Calculations on Al3Fe2Ca (#123) with HISS yield a minimum optical phonon frequency ω_min at the Γ point (imaginary modes negative) of 119.5 1/cm. Calculations on TaLuO4 (#88) (constrained to the LuVO4 lattice) with PBEsol yield a minimum optical phonon frequency ω_min at the Γ point (imaginary modes negative) of 56.80 1/cm, an average electronic part of the relative permittivity of 4.878, a long-wavelength refractive index n_∞ averaged over polarisation directions of 2.209 and a birefringence (n_e − n_o) of -0.016. Experiment gives unstrained TaLuO4 (M'-type fergusonite, P2/a, P2/c) an electronic permittivity of 4.18 (ceramic, 300 K, infrared reflectivity fit). With r2SCAN, we obtain for In3GaAs3Sb (Pm) (-1.5% uniaxial strain along [001]) (remark: doubtful: differences from other cells or methods may come from unequal k-meshes, smearings or other settings) a minimum optical phonon frequency ω_min at the Γ point (imaginary modes negative) of 35.85 1/cm. Calculations on Al7P5As2 (#160) with r2SCAN yield a minimum optical phonon frequency ω_min at the Γ point (imaginary modes negative) of 52.17 1/cm, an average electronic part of the relative permittivity of 7.564, a long-wavelength refractive index n_∞ averaged over polarisation directions of 2.750 and a birefringence (n_e − n_o) of -0.001. With r2SCAN, we obtain for ordered Mg0.2Zn0.8Se0.2Te0.8 (#44) (-2.4% [001] uniaxial strain) a minimum optical phonon frequency ω_min at the Γ point (imaginary modes negative) of 39.31 1/cm, an average electronic part of the relative permittivity of 6.958 and a long-wavelength refractive index n_∞ averaged over polarisation directions of 2.638. Calculations on Mg3Ni2Rh (#123) with PBEsol yield a minimum optical phonon frequency ω_min at the Γ point (imaginary modes negative) of 119.4 1/cm. With PET-OMat-S (machine-learned potential), we obtain for CuIn4AlS8 (P-42m) (on the lattice of CuIn4AlSe8) a minimum optical phonon frequency ω_min at the Γ point (imaginary modes negative) of 47.76 1/cm. Calculations on In2YS3 (#164) with PBEsol yield a minimum optical phonon frequency ω_min at the Γ point (imaginary modes negative) of 20.58 1/cm. Calculations on BaMgB2O5 (C2) (+1% biaxial strain in the (100) plane, other dimensions held) with HSE06 yield a minimum optical phonon frequency ω_min at the Γ point (imaginary modes negative) of 94.38 1/cm. With PET-MAD-S 1.6 (machine-learned potential), we obtain for ordered K0.2Na0.8Cl (#166) a minimum optical phonon frequency ω_min at the Γ point (imaginary modes negative) of 57.06 1/cm. Calculations on L12 Pd3Ti (+1.5% biaxial strain parallel to (111)) with HSE06 yield a minimum optical phonon frequency ω_min at the Γ point (imaginary modes negative) of 105.3 1/cm. With r2SCAN+rVV10, we obtain for TlWOBr4 (#12) (+1.6% biaxial strain parallel to (100)) a minimum optical phonon frequency ω_min at the Γ point (imaginary modes negative) of -116.7 1/cm.